Compound  Space group  Case  Theory  Remark  Result  experiment
Hg4CdSeTe4  No. 160  (11-20) biaxial strain, ε∥ = +4.5%, ε⊥ = 0  SevenNet-l3i5 (machine-learned potential)  without LO-TO splitting  highest-frequency Γ mode without LO–TO splitting 147 cm^-1  -
yttrium scandium indium nitride (Y2ScInN4)  No. 123  -  M06-2X  doubtful  calculated E_gap 3.9 eV  -
Ca3SeO6  No. 148  -  PBEsol  -  ⟨ε∞⟩ 3.901; n∞ (orientational average) 1.975; linear birefringence (e-ray index minus o-ray index) -0.001  -
Mn3Co  Pm-3m  -  GAM  doubtful: a missing or small moment may come from starting with too little spin, or none  electronic density of states near the Fermi level (within about 0.2 eV) 1.518 states/eV per atom  -
Ba2Bi2O2Te3  C2/m  -  PBEsol  doubtful  electron effective mass 0.24 m0  -
barium strontium oxide (Ba2SrO3)  No. 164  -  LDA  -  electron effective mass 0.49 m0  -
potassium nitride (KN3)  No. 123  -  PBEsol  -  ΔEf -0.2 eV atom⁻¹  KN3 (I4/mcm): formation enthalpy -1.7 kJ/mol, or -0.004405 eV/atom (298 K, tabulated standard enthalpy of formation)
intermetallic Au7Ga  No. 225  -  PBEsol  without LO-TO splitting  highest-frequency Γ mode without LO–TO splitting 158 cm^-1  -
AlB2-type TaB2  No. 191  uniaxial [11-20] strain of -3%, laterally clamped  PET-MAD-S 1.6 (machine-learned potential)  without LO-TO splitting  highest-frequency Γ mode without LO–TO splitting 916 cm^-1  -
TaPt2  Immm  +2.4% shear strain between [100] and [010]  PET-MAD-S 1.6 (machine-learned potential)  -  energy difference ΔE with respect to the unstrained lattice 3.779 meV/atom; stress in shear 3.121 GPa  -
MoSi2C3  No. 119  -  PBEsol  -  elastic stiffness coefficient c33 371.6 GPa; elastic stiffness coefficient c44 85.47 GPa; Drude ħω_p (rms average over x, y and z) 3.626 eV; ωp (basal plane) 4.092 eV; Drude ħω_p (c-axis component) 2.438 eV; directionally averaged resistivity–mean free path product 13.29 10⁻¹⁶ Ω m²  -
SiO2  Ibam  -3.6% uniaxial strain along [100]  Tersoff (force field)  -  mean atomic volume 14 Å^3/atom  unstrained SiO2 (P3221): volume 12.55 Å³/atom (diffraction)
orthorhombic Sb2Se3  -  +2% strain applied along the [001] axis  LDA  without LO-TO splitting  highest-frequency Γ mode without LO–TO splitting 217 cm^-1  unstrained Sb2Se3 (orthorhombic Pbnm, Pnma): highest zone-centre phonon 213.3 cm⁻¹ (single crystal, Raman spectroscopy)
kesterite-type SnCu2MgSe4  -  shear strain of +1.5% between the [110] and [001] directions  r2SCAN  -  lowest ω_opt(Γ) (< 0 if imaginary) 59.05 cm^-1  -
ScLi2Sb  P4/mmm  -  HSE06  -  calculated E_gap 0.0 eV  -
Sc2TeS  No. 166  -  PBEsol  -  mean atomic volume 20 Å^3/atom  -
zinc aluminum boride (ZnAlB4)  No. 71  -  PBEsol+D3  -  electronic density of states near the Fermi level (within about 0.2 eV) 0.132 states/eV per atom  -
Mo8SiGe3  P422  -  r2SCAN  -  electronic density of states near the Fermi level (within about 0.4 eV) 0.764 states/eV per atom; ω_max(Γ) of the simulation cell 415.5 cm^-1; alloy formation enthalpy from the I4/mcm parent compounds Mo2Si and Mo2Ge 6.087 meV/atom  -
Mg5SSeTe3  R3m  +1.6% uniaxial strain along [0001]  r2SCAN  -  calculated lowest direct band-gap energy E_dir 2.203 eV  -
VPd2Au  P4/mmm  +1.5% uniaxial strain along [100], other dimensions held  TM  -  electronic density of states near the Fermi level (within about 0.2 eV) 0.880 states/eV per atom; average band velocity magnitude at EF 4.073 10⁵ m/s; energy difference ΔE with respect to the unstrained lattice 3.457 meV/atom; applied uniaxial stress (σ > 0 for tension) 4.516 GPa  -
BaCaSb2N2  P-4m2  -  LDA  -  ΔEf -0.5 eV atom⁻¹  -
In2SSe2  No. 44  -  PET-OMat-S (machine-learned potential)  -  bulk elastic modulus 19 GPa  -
lanthanum aluminum sulfide (La3AlS6)  No. 156  -  PET-OMAD-S+D3(BJ) (machine-learned potential)  without LO-TO splitting  highest-frequency Γ mode without LO–TO splitting 355 cm^-1  -
intermetallic NiAu2CuSn2  No. 71  -  r2SCAN  without LO-TO splitting  highest-frequency Γ mode without LO–TO splitting 187 cm^-1  -